We ran r2SCAN+SOC on triclinic Sr4Ru2CoNiSi4 [P1] and found that its computed bandgap energy is 0.0 eV.

We ran PET-OMat-S (machine-learned potential) on cubic Fe5Al3 [Im-3m] ((001) plane strained biaxially by +2%, remaining dimensions unchanged) and found that its strain energy is 7.680 meV/atom and its mean biaxial stress (tension positive) is 4.865 GPa.

We ran PBEsol on tetragonal MnAu9Co2 [P4/mmm] and found that its formation energy per atom is 0.2 eV per atom.

We ran rigid-ion Morse (force field) on Zn2GeO4 [I-42d] and found that its elastic constant C44 is 67.91 GPa, its Poisson's ratio (Hill) is 0.361, its longitudinal sound velocity vl (polycrystalline) is 5.890 km/s, its polycrystalline transverse sound velocity is 2.750 km/s and its Debye temperature from elastic constants is 402.2 K.

We ran r²SCAN on BaCrS2 [P4/nmm] (spins parallel) and found that its near-Fermi-level density of states (DOS, window half-width ≈ 0.4 eV) is 0.170 states/eV per atom, its electron spin polarization in an energy window around EF is 99.93 % and its largest on-site spin moment is 3.307 Bohr magnetons.

When orthorhombic Cr6FeNi5 [Immm] is calculated with PBEsol, the V/N is 11 Å³/atom.

We ran SCAN on RuAgF6 [R-3] (+2.4% uniaxial strain along [0001], other dimensions held) (remark: doubtful: the run may have ended in a false, metastable or unconverged electronic or spin state) and found that its net magnetic moment μ is 0.1 Bohr magnetons per atom.

We ran PET-MAD-S 1.6 (machine-learned potential) on rhombohedral Ti2GeN [R-3m] and found that its shear modulus (VRH average) is 80.99 GPa, its Hill-averaged Young's modulus is 206.5 GPa, its elastic constant C11 is 242.1 GPa, its elastic constant C12 is 87.28 GPa, its elastic constant C13 is 112.8 GPa and its elastic constant C33 is 271.2 GPa.

When AgAlSiO4 [I-4] is calculated with PBEsol (remark: doubtful), the hole effective mass mh* harmonically averaged over directions is 3.654 m_0.

When Hg7O3Cl2 [Pbcm] (+1% biaxial strain in the (001) plane) is calculated with HSE06, the V/N is 24 Å³/atom. As measured, unstrained Hg7O3Cl2 (Pbcm) has a volume of 22.02 Å³/atom (diffraction).

When CoNi3Cu2 [P3m1] (+2.4% uniaxial strain along [11-20]) is calculated with EAM (force field), the strain energy is 3.508 meV/atom and the uniaxial tensile stress (negative in compression) is 3.913 GPa.

When tetragonal magnesium titanate [P4mm] (using the MgHfO3 cell parameters) is calculated with PBEsol, the computed bandgap energy is 2.3 eV. Measurements on unstrained MgTiO3 (geikielite, R-3) find a band gap of 3.7 eV.

We ran PET-OMAD-S (machine-learned potential) on tetragonal ScRhPtSn [I-4m2] and found that its V/N is 17 Å³/atom.

We ran WC on tetragonal CoNi2In3 [P4/mmm] and found that its net magnetic moment μ is 0.1 Bohr magnetons per atom.

We ran HSE06 on rhombohedral Sc3N [R-3c] and found that its near-Fermi-level density of states (DOS, window half-width ≈ 0.2 eV) is 0.572 states/eV per atom.

We ran PBEsol on UMo6S8 [R-3] (+2% biaxial strain in the (10-10) plane) and found that its computed bandgap energy is 0.0 eV.

We ran r²SCAN on tetragonal MnNiN2 [I-42d] and found that its near-Fermi-level density of states (DOS, window half-width ≈ 0.2 eV) is 0.726 states/eV per atom.

When monoclinic Ga4TaNb3O16 [C2] (uniaxially strained by -3.6% along [001], zero transverse strain) is calculated with PBEsol (remark: doubtful), the hole effective mass mh* harmonically averaged over directions is 1.554 m_0.

We ran vdW-DF3-opt2 on tetragonal BaTa4O6 [P4/mmm] and found that its near-Fermi-level density of states (DOS, window half-width ≈ 0.4 eV) is 0.211 states/eV per atom.

We ran optB88-vdW on rhombohedral Sc2InS [R3m] and found that its formation energy per atom is -1.3 eV per atom.

We ran PBEsol on triclinic Na3Cu3P2Se2S6 [P1] (remark: doubtful) and found that its hole effective mass mh* harmonically averaged over directions is 1.256 m_0.

We ran HSE06 on tetragonal Ir5InAl4 [P4/mmm] and found that its lowest zone-center optical phonon frequency (negative if imaginary) is 49.77 cm-1.

We ran rev-vdW-DF2 on orthorhombic LiHgBi [Cmcm] and found that its computed bandgap energy is 0.0 eV.

When monoclinic Zr2WTe6 [C2/m] is calculated with rev-vdW-DF2, the calculated density is 7.487 g/cm3, the average nearest-neighbour interatomic distance is 2.827 Å, the lattice parameter a is 15.08 Å, the length of lattice vector b is 3.767 Å, the unit-cell edge length c is 9.426 Å and the β (conventional cell) is 110.3 deg.

When cubic SiC2N4 [Pn-3m] ((001)-plane biaxial strain: +1%) is calculated with WC (remark: doubtful), the me* is 0.83 m_0.

We ran GAM on trigonal Ta2SnS4Te2 [P3m1] (remark: doubtful: it includes the strain energy of another functional's geometry) and found that its formation energy per atom is -0.3 eV per atom.

We ran PBEsol on tetragonal MnPd2PtNi4 [P4/mmm] and found that its polycrystalline transverse sound velocity is 2.744 km/s and its Debye temperature from elastic constants is 394.5 K.

We ran PBEsol on Zr8CoNiGa2 [P422] and found that its near-Fermi-level density of states (DOS, window half-width ≈ 0.4 eV) is 1.268 states/eV per atom, its elastic constant C11 is 174.0 GPa, its elastic constant C12 is 104.4 GPa, its elastic constant C13 is 91.80 GPa, its elastic constant C33 is 150.4 GPa and its elastic constant C44 is 14.67 GPa.

When tetragonal Ba2ScO4 [I4/mmm] is calculated with r²SCAN, the computed bandgap energy is 0.0 eV.

We ran PBEsol on rhombohedral Au2InSn [R-3m] and found that its formation energy per atom is -0.1 eV per atom.

We ran HSE06 on monoclinic Ru4Rh2NiAl7 [C2/m] (at 12 gigapascals) and found that its computed bandgap energy is 0.0 eV.

We ran BLYP on cubic CsRbV2N4 [F-43m] ((001)-plane biaxial strain: -3.6%) and found that its strain energy is 17.66 meV/atom and its mean biaxial stress (tension positive) is -4.168 GPa.